Task: estimate the r2SCAN50+SOC result for RbS2Y (P6_3/mmc) (+2.25% (10-10) biaxial strain).
Answer: average volume per atom 27.9 Å³ per atom
When unstrained RbS2Y (R-3m) is measured, the volume is 26.95 Å³/atom (302 K, diffraction).

Task: estimate the PET-OMat-S (machine-learned potential) result for stannite-type CdCu2SnTe4.
Answer: average volume per atom 31.1 Å³ per atom

Q: What does LDA give for CuIrZnZr (I-4m2)?
A: The average volume per atom is 14.7 Å³ per atom.

Task: estimate the r²SCAN result for BiCsHIn (P3m1).
Answer: average volume per atom 33.7 Å³ per atom

Task: estimate the r²SCAN result for Ti2WGe2Si4 (C222).
Answer: average volume per atom 14.3 Å³ per atom

Q: What does r²SCAN give for Mg2O6SrTe (R-3)?
A: The average volume per atom is 12.7 Å³ per atom.

Q: What does GGA-PBEsol give for HfZr2Ni (P4/mmm)?
A: The average volume per atom is 18.7 Å³ per atom.

Task: estimate the r2SCAN-L result for Ba3Br2N4Sr (P1).
Answer: average volume per atom 23.9 Å³ per atom

Q: What does SevenNet-0 (machine-learned potential) give for Ag2AsNaSe4 (I-4)?
A: The average volume per atom is 28.4 Å³ per atom.

Task: estimate the WC result for MgZnIn (P-62m).
Answer: average volume per atom 19.9 Å³ per atom

Q: What does rev-vdW-DF2 give for Fe3InSn2 (P6/mmm) (remark: not the ground state)?
A: The average volume per atom is 17.6 Å³ per atom.

Task: estimate the GGA-PBEsol result for Pt2Te (P6_3/mmc).
Answer: average volume per atom 19.2 Å³ per atom